Calculated properties

compound & space group & system & measured & functional & remark & result \\
\hline
V$_4$Se$_7$S & P3m1 & alternating spin-up and spin-down (0001) planes & - & r2SCAN+D3(BJ) & - & electronic density of states near the Fermi level (within about 0.4 eV) 0.467 states/eV per atom; max. atomic spin moment m$_s$ 1.268 Bohr magnetons; energy relative to the solution obtained from ferromagnetic initial spins 6.18 meV per V atom \\
GeMn$_2$F$_6$ & P$\bar{3}$1m & - & - & hybrid DFT (HSE06) & - & volume 14.0 Å³ per atom \\
BaSr$_3$O$_3$ & Imm2 & +1% equibiaxial strain in (001) & - & hybrid DFT (HSE06) & - & cell length a 8.233 Å; b-axis length 8.315 Å; unit-cell edge length c 11.38 Å; ρ$_{calc}$ 3.823 g/cm^3; mean distance to the closest neighbouring atom 2.443 Å; shortest bond length from Sr to its first coordination sphere 2.401 Å \\
COTe & R3m & - & - & HSE06+D3 & - & C$_{33}$ 22.45 GPa; C$_{44}$ 1.70 GPa; isotropic Poisson ratio (VRH) 0.230 \\
Ni$_3$Cu & Pmm2 & - & - & DFT-PBEsol & - & ρ$_{calc}$ 9.374 g/cm^3; mean distance to the closest neighbouring atom 2.448 Å; cell length a 2.453 Å; b-axis length 4.047 Å; unit-cell edge length c 4.275 Å; average nearest-neighbor distance at the 12-coordinate Cu site 2.469 Å \\
Ne & Im$\bar{3}$m & under an applied pressure of 1.5 GPa & Ne (Fm-3m) at ambient pressure: band gap = 21.48 eV & TPSSh & - & theoretical lowest direct band-gap energy E$_{dir}$ 14.28 eV \\
ZrTiMo2Si2 & Pmn21 & - & - & DFT-PBEsol & - & electronic density of states near the Fermi level (within about 0.4 eV) 0.507 states/eV per atom; arithmetic mean of the Voigt and Reuss shear moduli 105.4 GPa; Hill-averaged Young's modulus 267.6 GPa; isotropic Poisson ratio (VRH) 0.270; polycrystalline longitudinal sound velocity 6.998 km s⁻¹; speed of sound (shear waves, polycrystal) 3.930 km s⁻¹ \\
Ga$_4$AlAsN$_6$ & R3 & - & - & DFT-PBEsol & - & average electron effective mass 0.30 m0 \\
Mo$_4$Co$_3$Ir & Pmm2 & under an applied pressure of 4 GPa & - & DFT (r2SCAN) & - & electronic density of states near the Fermi level (within about 0.2 eV) 0.883 states/eV per atom \\
K3Tl2AuO2Te & P-4m2 & - & - & hybrid DFT (HSE06) & - & volume 29.7 Å³ per atom \\
PbS & Cmcm & - & PbS (Fm-3m): electron mass = 0.1 m_e & rVV10 & doubtful & average electron effective mass 0.18 m0 \\
AlNi$_5$ & Cmmm & - & - & DFT-PBEsol & - & electronic density of states near the Fermi level (within about 0.2 eV) 1.156 states/eV per atom; spin polarization near E$_F$ -41.31 %; max. atomic spin moment m$_s$ 0.263 Bohr magnetons \\